C15 Co₂Hf (Fd3̄m), FM
functional: r2SCAN
magnetic moment: 0.67 μB per atom

Ga5As4Sb (I-4m2)
functional: PET-OMAD-S (machine-learned potential)
formation energy: -0.26 eV per atom

rhombohedral SrGeSe₃ (R32)
functional: PBEsol
remark: doubtful
density of states within about 0.2 eV of the Fermi level: 0.329 states/eV per atom

orthorhombic V₂Mn₄O₁₃ (Fmmm)
functional: PBE+U
volume: 11.6 Å³ per atom

orthorhombic titanium orthosilicate (TiSiO₄) (Cmmm), biaxially strained by +1.5% in the (001) plane
functional: PBEsol
lattice constant a: 6.332 Å
lattice constant b: 6.389 Å
lattice constant c: 2.763 Å
density: 4.158 g/cm³
mean distance to the nearest neighbour: 1.836 Å
shortest distance from O to its first shell of neighbours: 1.805 Å

cubic ZnLi (Pm3̄m)
functional: PET-OMat-S (machine-learned potential)
shear modulus (Hill average): 18.07 GPa
Young's modulus (Hill average): 46.27 GPa
elastic constant C11: 40.29 GPa
elastic constant C12: 32.36 GPa
elastic constant C13: 32.47 GPa
elastic constant C33: 40.35 GPa

TaSbS5 (I4mm)
functional: SevenNet-0 (machine-learned potential)
lowest optical phonon at the zone centre (negative if imaginary): -143.1 cm⁻¹

hexagonal Cu₆PtRh (P6̄m2)
functional: r²SCAN+rVV10
density of states within about 0.2 eV of the Fermi level: 0.506 states/eV per atom

monoclinic TiSiP₂I₂ (Pm), at 0.5 GPa
functional: r²SCAN+D3(BJ)
lattice constant a: 6.385 Å
lattice constant b: 3.553 Å
lattice constant c: 6.775 Å
density: 4.233 g/cm³
mean distance to the nearest neighbour: 2.454 Å

hexagonal In₂Si₃O₉ (P6₃/mcm)
functional: PBE
electron effective mass: 0.38 electron masses

orthorhombic ordered Sn₀.₂₅Ge₀.₅Si₀.₂₅O₂ (Pmmm)
functional: SevenNet-l3i5 (machine-learned potential)
bulk modulus: 212 GPa

ordered GaSe₀.₅S₀.₅, free-standing 2D crystal
functional: vdW-DF-cx
remark: doubtful
electron affinity: 4.03 eV

monoclinic ordered Ge₀.₂₅Si₀.₇₅O₂ (C2), biaxially strained by +1.6% in the (001) plane
functional: LDA
electron effective mass: 0.58 electron masses

trigonal TaTi₂HfN₄ (P3m1)
functional: PBE
density of states within about 0.4 eV of the Fermi level: 0.384 states/eV per atom

orthorhombic Al₂InLa₂Sb (Imm2), biaxially strained by -2% in the (001) plane
functional: PBEsol
volume: 25.5 Å³ per atom

tetragonal SrLi₂GeS₄ (I4̄2m)
functional: GLLB-SC
electron effective mass: 0.47 electron masses

cubic SrBa₂SeO₆ (Fm3̄m)
functional: PET-MAD-S 1.6 (machine-learned potential)
volume: 14.7 Å³ per atom

monoclinic ordered PbS₀.₅Se₀.₅ (C2/m)
functional: SCAN
calculated smallest direct gap: 0.511 eV
expt.: PbS0.5Se0.5 (alloy, Fm-3m): band gap = 0.33 eV (300 K)

cubic perovskite cesium magnesium fluoride, uniaxial strain ε = +1.5% along [111]
functional: PBE
electron effective mass: 0.44 electron masses

trigonal Hf₃La₂SrO₉ (P3̄m1)
functional: PBEsol
remark: doubtful
formation energy: -3.33 eV per atom

Ba2RuTaO6 (Fm-3m)
functional: LDA
density of states within about 0.2 eV of the Fermi level: 0.457 states/eV per atom

tetragonal Ni₂Co₃Si₁₀ (I4/mmm)
functional: AM05
remark: doubtful: it includes the strain energy of another functional's geometry
formation energy: -0.58 eV per atom

orthorhombic Sn₂C (Imma)
functional: LDA
volume: 19.7 Å³ per atom

rhombohedral indium sulfide (In₂S₃) (R3̄)
functional: PET-OMat-S (machine-learned potential)
volume: 23.9 Å³ per atom
expt.: In2S3 (R-3c): volume = 21.83 Å³/atom (diffraction)

hexagonal Mn₂La₂N₃Cl₃ (P6̄m2), using the In₂Mn₂N₃Cl₃ cell parameters
functional: HSE06
calculated band gap: 0.00 eV

In2AlPAs2 (I-4m2)
functional: PBE
volume: 26.4 Å³ per atom

tetragonal SnNiCoSi (P4mm), biaxially strained by -1.5% in the (001) plane
functional: PBE
mean Fermi velocity: 3.205 10⁵ m/s

AgCu2In (P3m1)
functional: MACE-MPA-0 (machine-learned potential)
lowest optical phonon at the zone centre (negative if imaginary): 48.92 cm⁻¹

In7P5As2 (R3m)
functional: GFN1-xTB (tight binding)
volume: 27.0 Å³ per atom

orthorhombic cesium germanium iodide (CsGeI₃) (Pnma)
functional: r²SCAN+rVV10
calculated smallest direct gap: 2.565 eV
expt.: CsGeI3 (R3m): band gap = 1.63 eV

trigonal AlAg₂Co₂Sb (P3m1)
functional: PBE
density: 8.039 g/cm³
mean distance to the nearest neighbour: 2.552 Å
lattice constant a: 4.095 Å
lattice constant c: 6.860 Å
mean distance from the Sb site to its 4 nearest neighbours: 2.568 Å

Nb2Si3C5 (P3m1)
functional: PBE
volume: 12.0 Å³ per atom